Simulation summary

When trigonal CdHgZnSe3 [P3m1] is calculated with GGA-PBE, the volume is 28 Å³/atom.

When α-alane (AlH3) (-1% uniaxial strain along [0001]) is calculated with r²SCAN, the volume is 8 Å³/atom. When unstrained AlH3 (Pnnm) is measured, the volume is 9.52 Å³/atom (293 K, diffraction).